[r²SCAN] Ge₁₃Si [R3m], +3% (10-10) biaxial strain: volume per atom = 23.7 Å^3/atom
[r²SCAN] ZrTiCo₂Bi₂ [P-4m2]: volume per atom = 18.8 Å^3/atom
[PET-OMat-S (machine-learned potential)] PdZnAl₄ [I422], -1.2% (100) biaxial strain: volume per atom = 16.1 Å^3/atom
[r²SCAN] orthorhombic copper germanium selenide [Imm2], -0.5% (001) biaxial strain: volume per atom = 21.5 Å^3/atom [experiment: unstrained Cu2GeSe3 (Cc): volume = 21.48 Å³/atom (293 K, diffraction)]